{"compound": "cesium triiodide", "space_group": "Pnma, #62", "system": "barium atom occupying a cesium lattice site, 25% Ba substitution", "method": "r²SCAN+rVV10", "computed widest DOS gap near the Fermi level EF [eV]": 2.282, "computed occupied-unoccupied gap [eV]": 0.872, "measured": "undoped CsI3 (Pnma): band gap 1.79 eV (single crystal)"}
{"compound": "Nb4CP3", "space_group": "P3m1, #156", "system": "sulfur atom occupying a phosphorus lattice site (site 3 of 6), 5.56% S substitution", "method": "DFT (PBE)", "electronic density of states near the Fermi level (within about 0.4 eV) [states/eV per atom]": 0.483}